Calculations on HfGa26As27 in F-43m with DFT-r2SCAN yield a modulus of elasticity in shear of 38 GPa and a Young modulus of 97 GPa.
Calculations on the (114) surface of TiPt2Cu in I4/mmm with r²SCAN+rVV10 yield a surface energy per unit area of 2.62 J/m2.
Calculations on orthorhombic La2PdCu3 in No. 69 with DFT-r2SCAN yield a mean atomic volume of 21.0 Å^3/atom.
With DFT-r2SCAN, we obtain for cubic Sc6Os7Al16 (111) in No. 225 (remark: on the Sc side of (111), next to Sc) a CH4 dissociation barrier relative to the adsorbed molecule at the r2SCAN level of 0.61 eV, a r²SCAN barrier height Eb for dissociative chemisorption of gaseous CH4 of 0.423 eV and a CH4 dissociation TS energy (r2SCAN) of 0.42 eV.
Calculations on 1T-SiTe2 (10-11) in No. 164 with vdW-DF3-opt2 yield a work function of 5.29 eV.
With RPBE, we obtain for Pd6Ag5Sn in Pmmm (remark: on (113)) a potential of zero charge (RPBE) of -0.16 V and a double-layer capacitance (RPBE) of 15.9 μF/cm².
Calculations on monoclinic YAl3O6 in No. 15 with DFT-r2SCAN yield a magnetic moment of 0.00 Bohr magnetons per atom.
Calculations on the (010) surface of In7BSe20 in Cm with r²SCAN+rVV10 (remark: perhaps lowered by a distortion) yield a surface energy per unit area of 0.39 J/m2.
With DFT-HSE06, we obtain for rhombohedral MgSb2Te4 in No. 166 a calculated minimum vertical gap between the valence and conduction bands of 0.95 eV and a calculated band gap including spin-orbit coupling of 0.67 eV.
Calculations on orthorhombic Cu3AuGa in No. 62 with DFT-r2SCAN yield a modulus of elasticity in shear of 37 GPa and a Young modulus of 102 GPa.
Calculations on tetragonal MgHg2ZnTe4 in No. 121 with r²SCAN+rVV10 yield a mean atomic volume of 32.6 Å^3/atom.
With HSE06, as a correction to r²SCAN+rVV10, we obtain for the (010) surface of LiAlTeSe in Cc an ionization energy I from DFT-HSE06 of 6.29 eV and an EA (HSE06, most stable surface) of 3.11 eV.
In the lab, Ag2CdSiS4 (Pmn21) shows a band gap of 2.56 eV (powder, diffuse reflectance). Calculations on Ag2CdSiS4 in Pmn21 with evGW0 yield a calculated band gap of 2.56 eV.
With GW (G₀W₀@r²SCAN), we obtain for tetragonal ordered Mg0.5Zn0.5Te in No. 115 (start: r²SCAN) a calculated band gap of 3.10 eV.
With r²SCAN+rVV10, we obtain for tetragonal SrLa5Se8 in No. 82 a bulk modulus K of 66 GPa.
Calculations on tetragonal Ba3SnO5 in No. 140 with DFT-HSE06 yield a calculated minimum vertical gap between the valence and conduction bands of 2.97 eV, a calculated band gap including spin-orbit coupling of 2.95 eV, a volumetric mass density of 6.10 g cm⁻³ and an energy relative to competing phases of 104 meV/atom.
With DFT-r2SCAN, we obtain for orthorhombic Fe5In3Si2 in No. 63 a ΔHf of 0.00 eV atom⁻¹.
Calculations on rhombohedral Ti8C2N3 in No. 166 with DFT-r2SCAN yield a bulk modulus K of 199 GPa.
Calculations on triclinic Ni5(PO4)4 in No. 2 with DFT-r2SCAN yield a bulk modulus K of 91 GPa.
Calculations on Mn3N in P6322 with DFT-r2SCAN yield a bulk modulus K of 92 GPa.
With DFT-r2SCAN, we obtain for tetragonal Ti3Re2Ag in No. 123 a mean atomic volume of 15.8 Å^3/atom.
With r²SCAN+rVV10, we obtain for antiperovskite Li3OBr in No. 221 a magnetic moment of 0.00 Bohr magnetons per atom.
With DFT-r2SCAN, we obtain for monoclinic La2RhAu in No. 11 a volumetric mass density of 9.23 g cm⁻³, an energy relative to competing phases of 4 meV/atom, a cohesive energy Ec of 5.03 eV atom⁻¹ and a total density of states (TDOS) at EF of 0.70 per eV per atom.
When CaBr2 (Pnnm) is measured, the volume is 32.74 Å³/atom (diffraction). With DFT-r2SCAN, we obtain for CaCl2-type CaBr2 (no spin) a mean atomic volume of 32.9 Å^3/atom.
With DFT-r2SCAN, we obtain for rhombohedral CoSi15N32 in No. 148 a ΔHf of -0.56 eV atom⁻¹.
With DFT-r2SCAN, we obtain for rhombohedral Bi15Zr16SbO56 in No. 166 a ΔHf of -2.55 eV atom⁻¹.
With DFT-r2SCAN, we obtain for monoclinic Fe5RhAl6 in No. 10 a formation energy of the most stable exchange antisite pair of 0.08 eV.
Calculations on orthorhombic ZnGaGeAs3 (301) in No. 17 with DFT-r2SCAN yield a surface energy per unit area of 0.74 J/m2.
With HSE06+TS (on r²SCAN+rVV10's structures), we obtain for orthorhombic VSe5 in No. 63 (scheme: MBD-FI, parts: layers) a HSE06+TS exfoliation energy of 18.8 meV Å⁻².
With DFT-r2SCAN, we obtain for monoclinic Ta5Nb2W5 in No. 12 a meta-GGA (r2SCAN) adsorption energy for *F of -1.864 eV.
With DFT-r2SCAN, we obtain for cubic ordered Hf0.5Zr0.5W2 in No. 216 a magnetic moment of 0.00 Bohr magnetons per atom.
With DFT-HSE06, we obtain for cubic CaNb2O6 in No. 225 a calculated band gap of 2.88 eV.